First-principles data

Q: What does DFT (LDA) give for hexagonal MoSSe [P-6m2] (-0.75% isotropic strain within the (0001) plane) (remark: without LO-TO splitting)?
A: The highest zone-center phonon is 468 cm⁻¹.
Experiment gives MoSSe (Janus 2H-type monolayer, P3m1) a highest zone-centre phonon of 441 cm⁻¹ (monolayer, 298 K, Raman).

Task: estimate the DFT (PBEsol) result for rocksalt lead telluride (-0.5% isotropic strain within the (001) plane) (remark: without LO-TO splitting).
Answer: highest zone-center phonon 51 cm⁻¹
Experiment gives unstrained PbTe (Fm-3m) a highest zone-centre phonon of 31.69 cm⁻¹ (300 K, zone-centre TO phonon).

Task: estimate the revPBE+D3(BJ) result for a two-dimensional crystal of Ga2SSe (remark: without LO-TO splitting).
Answer: highest zone-center phonon 342 cm⁻¹

Task: estimate the PET-OMAD-S (machine-learned potential) result for tetragonal AlCs2CuI6 [P4/mmm] (remark: without LO-TO splitting).
Answer: highest zone-center phonon 255 cm⁻¹

Q: What does MACE-MPA-0 (machine-learned potential) give for trigonal Br2IK3 [P-3m1] (remark: without LO-TO splitting)?
A: The highest zone-center phonon is 144 cm⁻¹.

Q: What does DFT (LDA) give for hcp ruthenium [P63/mmc] (+2% biaxial strain in (0001), no Poisson relaxation) (remark: without LO-TO splitting)?
A: The highest zone-center phonon is 262 cm⁻¹.

Q: What does MACE-MPA-0 (machine-learned potential) give for monoclinic As5Hf5O2 [C2/m] (remark: without LO-TO splitting)?
A: The highest zone-center phonon is 409 cm⁻¹.

Task: estimate the SevenNet-0 (machine-learned potential) result for monoclinic AsMoP [Cm] (remark: without LO-TO splitting).
Answer: highest zone-center phonon 336 cm⁻¹

Task: estimate the GFN1-xTB (tight binding) result for rhombohedral AlAsInP [R3m] (-1% isotropic strain within the (0001) plane) (remark: without LO-TO splitting).
Answer: highest zone-center phonon 399 cm⁻¹

Task: estimate the DFT (PBE) result for hexagonal MoSn2 [P6222] (remark: without LO-TO splitting).
Answer: highest zone-center phonon 205 cm⁻¹

Task: estimate the PET-OMAD-S+D3(BJ) (machine-learned potential) result for alpha-lead dioxide (+1% isotropic strain within the (100) plane) (remark: without LO-TO splitting).
Answer: highest zone-center phonon 597 cm⁻¹
In the lab, unstrained PbO2 (P42/mnm) shows a highest zone-centre phonon of 653 cm⁻¹ (Raman).

Q: What does MACE-MPA-0 (machine-learned potential) give for rhombohedral CdPbSSe [R3m] (remark: without LO-TO splitting)?
A: The highest zone-center phonon is 193 cm⁻¹.